Calculated properties

crystal & space group & system & functional & volume [Å³/atom] & measured \\
\hline
chalcopyrite copper gallium diselenide & - & -0.5% biaxial strain in the (100) plane & HISS & 21.7 & unstrained CuGaSe2 (I-42d): volume 21.76 Å³/atom (293 K, diffraction) \\
InAu₂Ca & P4/mmm, no. 123 & - & DFT-PBEsol & 20.9 & - \\